At the r2SCAN level, TiNi₄H [Cmmm, orthorhombic] shows a formation energy of -0.29 eV/atom.

According to r2SCAN, Cu₂HgSnTe₂I₂ [Pmma, orthorhombic] has a formation energy of -0.17 eV/atom.

At the PBEsol level, TiFe8Ru2Si9 [R-3m] shows a formation energy of -0.65 eV/atom.

According to r2SCAN, LiBi2 [Pnnm] has a formation energy of -0.12 eV/atom.

At the r2SCAN+rVV10 level, GeSb3O6 [P21] shows a formation energy of -1.44 eV/atom.

At the HSE06 level, Bi2Th2O6Se [I4/mmm] shows a formation energy of -2.59 eV/atom.

According to PBEsol, TiRe₂Al [Fm3̄m, cubic] has a formation energy of -0.16 eV/atom.

At the r2SCAN level, Ga₄Hf₃Sn₂O₁₆ [C2/m, monoclinic] shows a formation energy of -2.62 eV/atom.

According to PBEsol, Zr₂CN [P6₃/mmc, hexagonal] has a formation energy of -1.44 eV/atom.

According to r2SCAN+rVV10, Sc₁₅Os₅C₁₉ [P2/m, monoclinic] has a formation energy of -0.55 eV/atom.

According to optB88-vdW, ZrPo₂Te₃ [Cmcm, orthorhombic] has a formation energy of -0.45 eV/atom.

As measured, TaS2 (P63/mmc) has a formation enthalpy of -354 kJ/mol (powder, Kubaschewski's thermochemical tables). According to optB86b-vdW, 3R-TaS2 [R3m] has a formation energy of -1.13 eV/atom.

At the r2SCAN level, Mg7Ga3 [P63mc] shows a formation energy of -0.08 eV/atom.

At the r2SCAN level, CaScHg2 [Fm-3m] shows a formation energy of -0.50 eV/atom.

At the r2SCAN+rVV10 level, Be₅PoTe₄ [R3m, rhombohedral] shows a formation energy of -0.39 eV/atom.

According to r2SCAN, GaAl₃ [Pm3̄m, cubic] has a formation energy of 0.06 eV/atom.

According to r2SCAN+rVV10, Pt₂ThSe₄ [Cmmm, orthorhombic] has a formation energy of -0.85 eV/atom.

In the lab, YSb (NaCl type, Fm-3m) shows a formation enthalpy of -50 kcal/mol. According to PBEsol, YSb [Cmcm] has a formation energy of -1.06 eV/atom.

At the r2SCAN level, HfS [P6₃/mmc, hexagonal] shows a formation energy of -1.39 eV/atom.

When CaMg2 (Laves phase, P63/mmc) is measured, the formation enthalpy is -39.4 kJ/mol (298 K, acid solution calorimetry). According to PBEsol, CaMg₂ [Fd3̄m, cubic] has a formation energy of -0.12 eV/atom.

According to r2SCAN, Tc9Ni [P21/m] has a formation energy of -0.03 eV/atom.

According to r2SCAN+rVV10, Ge3SeS2 [P21/m] has a formation energy of -0.25 eV/atom.

At the r2SCAN level, Hf₃BeBN₂ [R3m, rhombohedral] shows a formation energy of -1.43 eV/atom.

According to r2SCAN+rVV10, Zn₂SnSb₂I₂ [P4̄m2, tetragonal] has a formation energy of -0.31 eV/atom.